Computed values

- orthorhombic Na2Tl3MnF9 [Pmc2_1, No. 26]: PBE+U maximum local spin moment 2.980 μB
- trigonal Ce2YScO6 [P3m1, No. 156], at 4 GPa: DFT (PBE) maximum local spin moment 0.821 μB
- orthorhombic Ba2Sc2CoO6 [Fmmm, No. 69]: PBE+U maximum local spin moment 2.700 μB
- CsMnHfF7 [Cmcm]: PBE+U maximum local spin moment 4.700 μB
- CsCl-type MgGd: DFT (PBEsol) maximum local spin moment 6.960 μB, Voigt-Reuss-Hill Poisson ratio ν_VRH 0.279
- trigonal Ba3Sr2Cr5O14 [P-3m1, No. 164]: PBE+U maximum local spin moment 2.860 μB
- Cd2MnO4 [Fmmm], at 2.5 GPa: DFT (PBEsol) maximum local spin moment 2.483 μB
- monoclinic Zr3CrN4 [C2/m, No. 12], at 10 GPa: DFT (PBEsol) (remark: doubtful) maximum local spin moment 1.825 μB
- monoclinic Gd2Os2GaB2 [C2/c, No. 15]: PBE+U maximum local spin moment 6.940 μB
- monoclinic FePS3 [C2/m, No. 12]: r2SCAN+rVV10 maximum local spin moment 3.504 μB [lab value: ordered moment 4.52 μB (monoclinic layered, single crystal, for Fe, 2 K, single-crystal neutron diffraction)]
- VNbS4, 2D form, +4% biaxial strain in its plane: hybrid DFT (HSE06) maximum local spin moment 1.443 μB
- Ba2MnMoO6 [Fm-3m]: rSCAN maximum local spin moment 3.930 μB [lab value: ordered moment 3.87 μB (for Mn, 1.5 K, neutron powder diffraction)]
- orthorhombic EuIrGe [Pnma, No. 62]: PBE+U maximum local spin moment 6.710 μB
- Rb2FeZn4Sb4 [Cmcm]: DFT (PBE) maximum local spin moment 2.890 μB
- rhombohedral BiFeO3 [R3c, No. 161], at 7.5 GPa: DFT (PBEsol) maximum local spin moment 3.279 μB [lab value: BiFeO3 (R3c) at ambient pressure: ordered moment 3.75 μB (for Fe)]
- Hg3Ni3B4O12 [R3]: PBE+U maximum local spin moment 1.810 μB